Computed values

lithium peroxide (C2/m, no. 12), P = 3 GPa
functional: DD-r²SCANH
calculated smallest direct gap: 7.399 eV
experimental value: LiO (P63/mmc) at ambient pressure: optical gap = 3.0 eV (powder, 295 K, UV/Vis diffuse reflectance)

Au₃BiInSn (R3, no. 146)
functional: HISS+SOC
density of states within about 0.2 eV of the Fermi level: 0.297 states/eV per atom

HfPd5 (Cmmm)
functional: SevenNet-l3i5 (machine-learned potential)
lowest optical phonon at the zone centre (negative if imaginary): 97.97 cm⁻¹

CsInRuH6 (P312)
functional: HSE06 hybrid DFT
bulk modulus: 40 GPa

GePbS₂ (R3̄m, no. 166)
functional: DFT-LDA
energy of formation: -0.46 eV/atom

Nb3Co4Zn (R-3m)
functional: MACE-MPA-0 (machine-learned potential)
shear modulus (Hill average): 22.77 GPa
Young's modulus (Hill average): 65.62 GPa
elastic constant C11: 251.1 GPa
elastic constant C12: 190.5 GPa
elastic constant C13: 129.0 GPa
elastic constant C33: 269.9 GPa

HgPdTi₄ (P4/mmm, no. 123), in the unit cell of Zr₄PdHg
functional: HSE06 hybrid DFT
remark: without LO-TO splitting
top optical phonon: 234 cm-1

TiSi5C6 (R3)
functional: GFN1-xTB (tight binding)
hole mass (harmonic mean over directions): 3.465 m_e
shear modulus (Hill average): 99.57 GPa
Young's modulus (Hill average): 253.4 GPa
elastic constant C11: 327.7 GPa
elastic constant C12: 125.8 GPa

Cu₂SSeSnTe₂Zn (Cm, no. 8)
functional: r2SCAN meta-GGA
lowest optical phonon at the zone centre (negative if imaginary): 55.10 cm⁻¹

Hf₃N₄Sc₂ (P3̄m1, no. 164)
functional: DFT (PBEsol)
phonon-limited resistivity at 300 K: 75.1 μΩ cm

Ag₅Ba₂S₆Y (C2/m, no. 12)
functional: DFT (PBEsol)
lowest optical phonon at the zone centre (negative if imaginary): 36.16 cm⁻¹
mean electronic relative permittivity: 7.748
long-wavelength refractive index (mean over directions): 2.784

N₅Ta₂Ti₃ (P6̄m2, no. 187), in the unit cell of Ta₂W₃N₅
functional: HSE06 hybrid DFT
net moment: 0.30 μB/atom

Al3PAs2 (Imm2), -1.5% biaxial strain in the (001) plane
functional: HSE06 hybrid DFT
calculated band gap: 1.99 eV

cubic niobium carbide
functional: DFT-LDA
density of states within about 0.2 eV of the Fermi level: 0.362 states/eV per atom
mean Fermi velocity: 8.086 10⁵ m/s
Drude plasma energy (mean over directions): 7.506 eV
resistivity times mean free path, ρλ (mean over directions): 7.128 10⁻¹⁶ Ω m²

AuCTi₂ (R3̄m, no. 166)
functional: DFT (PBEsol)
remark: without LO-TO splitting
top optical phonon: 640 cm-1

Al₂GaN₄Sc (P3m1, no. 156)
functional: MACE-MPA-0 (machine-learned potential)
energy of formation: -1.22 eV/atom

As₂Ga₃N₂Sb (P3m1, no. 156)
functional: r2SCAN meta-GGA
energy of formation: -0.06 eV/atom

CuMo (P2₁/m, no. 11), in the unit cell of MoAg
functional: r2SCAN meta-GGA
remark: doubtful
mean Fermi velocity: 4.434 10⁵ m/s

Pt₂ScZn₃ (P6/mmm, no. 191), ε_biax = +1% in the (0001) plane
functional: r2SCAN meta-GGA
volume: 16.3 Å³/atom

LaPt2Sn (R-3m), on the lattice of LaPt2Ga
functional: DFT (PBEsol)
resistivity times mean free path, ρλ (in the basal plane): 8.892 10⁻¹⁶ Ω m²
resistivity times mean free path, ρλ (along c): 16.16 10⁻¹⁶ Ω m²

Pt7Pd (Fm-3m)
functional: r2SCAN meta-GGA
remark: doubtful
density of states within about 0.2 eV of the Fermi level: 1.813 states/eV per atom

O₄Zr₃ (I4/mmm, no. 139)
functional: HISS
calculated band gap: 0.00 eV

SrAg2Se2 (I4/mmm)
functional: DFT (PBEsol)
shear modulus (Hill average): 19.68 GPa
Young's modulus (Hill average): 53.29 GPa
elastic constant C11: 101.5 GPa
elastic constant C12: 37.98 GPa
elastic constant C13: 40.85 GPa

Al₆MoV (P4/mmm, no. 123)
functional: r²SCAN+SOC
density of states within about 0.2 eV of the Fermi level: 0.451 states/eV per atom

GePRb (R3m, no. 160)
functional: PET-OMAD-S (machine-learned potential)
bulk modulus: 35 GPa

rock salt calcium selenide
functional: SCAN
volume: 26.1 Å³/atom

HfPtSTe₅Zr (Cm, no. 8)
functional: HSE06 hybrid DFT
remark: doubtful: it includes the strain energy of another functional's geometry
energy of mixing from HfZrPtS6 and HfZrPtTe6 in the Cm structure: 39.30 meV/atom

GeLiPdY (F4̄3m, no. 216)
functional: r2SCAN meta-GGA
hole mass (harmonic mean over directions): 0.214 m_e

InAl3P4 (I-42m)
functional: M08-HX
calculated band gap: 4.19 eV

Rb2HfCl4Br2 (I4/m)
functional: HSE06 hybrid DFT
remark: doubtful: it includes the strain energy of another functional's geometry
energy of formation: -2.03 eV/atom

AlIn₃P₃Sb (Pmm2, no. 25)
functional: evGW@r²SCAN
calculated smallest direct gap: 1.339 eV

GePb (Pmma, no. 51), in the unit cell of SnGe
functional: r2SCAN meta-GGA
density of states within about 0.2 eV of the Fermi level: 0.179 states/eV per atom
mean Fermi velocity: 5.219 10⁵ m/s